the cubic V3Al2C(110) surface [P4132] (top layer 2 V, then 2 Al) was studied in r²SCAN, where its E_surf equals 2.4 J m⁻².

orthorhombic lanthanum titanium trioxide [Pnma] was studied in r²SCAN, where its average volume per atom equals 12 Å3/atom. As measured, it has a volume of 12.52 Å³/atom (diffraction).

the rhombohedral Ge3(PO4)F3(10-10) surface [R3] (top layer a half-occupied layer of F, then Ge (out of GeF), GeO (out of Ge2O) and O, from the bulk band edges) was studied in r²SCAN, where its CBM depth below vacuum equals 2.5 eV.

Within r²SCAN, the γ-copper pyrovanadate(1-10) surface (top layer Cu2O, then 3 O, from the bulk band edges) is found to have a CBM depth below vacuum of 6.0 eV.

Within r2SCAN+U, a (110) slab of orthorhombic Mn2SiO4 (manganese orthosilicate) [Pnma] (top layer 2 O, then SiO) is found to have a μ_loc (topmost Mn atoms) of 3.95 μ_B.

Within r2SCAN+rVV10, a (001) slab of orthorhombic IOF3 (iodosyl trifluoride) [P212121] (top layer F, then F and I) is found to have an E_surf of 0.2 J m⁻².

Substitutional magnesium on the scandium site in orthorhombic ScInS3 [Cmc21] was studied in DD-RSH-CAM, where its (-/+) defect level above the top of the valence band equals 0.55 eV and its (-/+) defect level below the bottom of the conduction band equals 2.66 eV.

A silicon-site vacancy in monoclinic silicon arsenide [C2/m] (Wyckoff site 4i, x = 0.37, y = 0, z = 0.59) was studied in HSE06 (remark: further charges may be stable), where its acceptor ionization energy (-/0) equals 0.77 eV, its (-/0) defect level below the bottom of the conduction band equals 0.76 eV, its (2-/-) defect level above the top of the valence band equals 0.86 eV and its (2-/-) defect level below the bottom of the conduction band equals 0.66 eV.